| Crystal | Space group | System | Functional | Result | measured |
|---|---|---|---|---|---|
| monoclinic MgCd₃Zn₂O₆ | Cm | In-for-Cd substitution (site 1 of 3), sublattice concentration 1/6 | r²SCAN | lattice constant a 18.24 Å; lattice constant b 3.421 Å; lattice constant c 5.294 Å; mean distance from the doped site to its 4 nearest neighbours 2.134 Å; change in volume per atom -0.303 % | - |
| tetragonal Y₂Pt₄Al₃Ge | P-4m2 | - | r²SCAN | lattice constant a 4.160 Å; lattice constant c 10.49 Å | - |
| Li2Sb | P-62c | Ga substituting for Sb (11-fold site), 1 in 12 | r²SCAN | lattice constant a 7.897 Å; lattice constant c 6.630 Å; mean distance from the doped site to its 11 nearest neighbours 3.000 Å; change in volume per atom -0.234 % | - |
| tetragonal TaZnAl₂ | P4/mmm | Sn-for-Ta substitution, sublattice concentration 1/8 | r²SCAN | lattice constant a 3.993 Å; lattice constant c 3.919 Å; mean distance from the doped site to its 12 nearest neighbours 2.837 Å; change in volume per atom 2.494 % | - |
| BaSr2GaO4F | I4/mcm | P substituting for O, 1 in 16 | HSE06 | lattice constant a 7.036 Å; lattice constant c 11.55 Å; mean distance from the doped site to its nearest neighbour 2.236 Å; change in volume per atom 4.763 % | - |
| tetragonal Ir₂NiO₆ | P4₂/mnm | - | PBEsol | lattice constant a 4.430 Å; lattice constant c 9.247 Å; density 9.867 g/cm³; mean distance to the nearest neighbour 1.915 Å; shortest distance between two atoms 1.915 Å | - |
| trigonal SrRuTeO₆ | P312 | - | HSE06 | lattice constant a 5.219 Å; lattice constant c 5.381 Å; density 5.394 g/cm³; mean distance to the nearest neighbour 2.005 Å; mean distance from Sr to its 6 nearest neighbours 2.554 Å | - |
| tetragonal W₃B₂ | P4/mbm | Ga-for-B substitution, sublattice concentration 1/12 | r²SCAN | lattice constant a 6.094 Å; lattice constant c 3.176 Å; mean distance from the doped site to its nearest neighbour 2.169 Å; change in volume per atom 2.755 % | - |
| cubic NbRuCo₄ | F-43m | - | PBEsol | lattice constant a 6.592 Å | - |
| monoclinic Sc₄PSe₂S | P2/m | Te-for-S substitution, sublattice concentration 1/4 | r²SCAN | lattice constant a 6.616 Å; lattice constant b 3.805 Å; lattice constant c 6.673 Å; mean distance from the doped site to its 6 nearest neighbours 2.839 Å; change in volume per atom 2.598 % | - |
| monoclinic WNi₄ | C2/m | - | r²SCAN | lattice constant a 4.417 Å; lattice constant b 2.647 Å; lattice constant c 10.29 Å; density 11.65 g/cm³; mean distance to the nearest neighbour 2.482 Å; mean distance from W to its 12 nearest neighbours 2.619 Å | - |
| monoclinic CaAg₈Zn₄ | C2/m | - | r²SCAN | lattice constant a 10.67 Å; lattice constant b 9.319 Å; lattice constant c 5.203 Å | - |
| triclinic ordered Hg₀.₅Zn₀.₅Se₀.₂₅Te₀.₇₅ | P1 | - | PBEsol | lattice constant a 4.370 Å; lattice constant b 7.566 Å; lattice constant c 8.416 Å; density 6.932 g/cm³; mean distance to the nearest neighbour 2.600 Å; mean distance from Se to its 4 nearest neighbours 2.625 Å | - |
| Sr3Mn2FeO9 | P3m1 | Sc substituting for Sr (site 2 of 3), 1 in 9 | r²SCAN | lattice constant a 5.378 Å; lattice constant c 6.623 Å; mean distance from the doped site to its 12 nearest neighbours 2.610 Å; change in volume per atom 0.132 % | - |
| CrHg5O6 | C2/c | Ag substituting for Hg (site 1 of 3), 1 in 10 | r²SCAN | lattice constant a 11.32 Å; lattice constant b 11.85 Å; lattice constant c 6.520 Å; mean distance from the doped site to its 2 nearest neighbours 2.113 Å; change in volume per atom -1.915 % | - |
| cubic strontium disilicide | - | Ge-for-Si substitution, sublattice concentration 1/16 | r²SCAN | lattice constant a 6.557 Å; mean distance from the doped site to its 3 nearest neighbours 2.461 Å; change in volume per atom 0.586 % | - |
| orthorhombic SiO₂ (silica) | P2₁2₁2₁ | - | HSE06 | lattice constant a 7.076 Å; lattice constant b 7.161 Å; lattice constant c 7.162 Å; density 2.200 g/cm³; mean distance to the nearest neighbour 1.609 Å; mean distance from Si to its 4 nearest neighbours 1.609 Å | a = 7.09, b = 7.22, c = 7.3 Å (diffraction, on the paper's own axes), density = 2.239 g/cm³ (β-tridymite, 428 K) |
| orthorhombic Ru₃PdAl₄ | Pmmm | - | r²SCAN | lattice constant a 3.034 Å; lattice constant b 4.194 Å; lattice constant c 8.429 Å | - |
| hexagonal MoN (molybdenum mononitride) | P6₃/mmc | Ge-for-Mo substitution (site 1 of 2), sublattice concentration 1/16 | r²SCAN | lattice constant a 2.849 Å; lattice constant c 11.52 Å; mean distance from the doped site to its 6 nearest neighbours 2.342 Å; change in volume per atom 1.321 % | - |
| open-framework silicon (Si24) | - | substitutional Ag (site 2 of 3), sublattice concentration 1/36 | PBEsol | lattice constant a 3.810 Å; lattice constant b 10.77 Å; lattice constant c 12.66 Å; mean distance from the doped site to its 4 nearest neighbours 2.468 Å; change in volume per atom 0.256 % | - |
| Ca2Ru3O8 | P1 | N substituting for O (site 7 of 8), 1 in 16 | r²SCAN | lattice constant a 5.027 Å; lattice constant b 6.161 Å; lattice constant c 6.307 Å; mean distance from the doped site to its 2 nearest neighbours 1.785 Å; change in volume per atom 0.051 % | - |
| tetragonal MgLa₅Sc₂ | I4mm | Mn-for-Mg substitution, sublattice concentration 1/4 | PBEsol | lattice constant a 6.947 Å; lattice constant c 9.823 Å; mean distance from the doped site to its 12 nearest neighbours 3.379 Å; change in volume per atom -1.178 % | - |
| cubic Li₃NbO₄ (lithium orthoniobate) | I-43m | Mn-for-Li substitution, sublattice concentration 1/12 | r²SCAN | lattice constant a 8.437 Å; mean distance from the doped site to its 6 nearest neighbours 2.175 Å; change in volume per atom 1.828 % | - |
| La3Cu | Pnma | K substituting for La (15-fold site), 1 in 24 | r²SCAN | lattice constant a 7.203 Å; lattice constant b 10.43 Å; lattice constant c 6.754 Å; mean distance from the doped site to its 2 nearest neighbours 3.192 Å; change in volume per atom 0.651 % | - |
| Al4N3P | Pm | - | r²SCAN | lattice constant a 5.286 Å; lattice constant b 3.276 Å; lattice constant c 5.751 Å; density 3.017 g/cm³; mean distance to the nearest neighbour 1.944 Å; β of the conventional cell 90.52 ° | - |
| beta-Mn-type Mo₃Al₂C | - | Hg-for-Al substitution, sublattice concentration 1/8 | r²SCAN | lattice constant a 6.885 Å; mean distance from the doped site to its 12 nearest neighbours 2.877 Å; change in volume per atom 1.414 % | - |
| tetragonal MgLa₂Au₃Ga₄ | P-4m2 | - | r²SCAN | lattice constant a 4.380 Å; lattice constant c 11.01 Å | - |
| hexagonal Pt₂AuCu | P6₃/mmc | - | r²SCAN | lattice constant a 2.763 Å; lattice constant c 18.18 Å | - |
| Pb8Se3Te5 | P2/m | - | r²SCAN | lattice constant a 9.040 Å; lattice constant b 6.437 Å; lattice constant c 10.10 Å | - |
| monoclinic Ag₅F₃Br₂ | C2/m | - | r²SCAN | lattice constant a 12.57 Å; lattice constant b 4.000 Å; lattice constant c 8.800 Å | - |
| cubic CeMnNi₄ | F-43m | Y-for-Ce substitution, sublattice concentration 1/4 | PBEsol | lattice constant a 6.840 Å; mean distance from the doped site to its 16 nearest neighbours 2.867 Å; change in volume per atom -0.240 % | - |
| tetragonal La₆SnBi | P4/mmm | - | r²SCAN | lattice constant a 5.055 Å; lattice constant c 10.12 Å | - |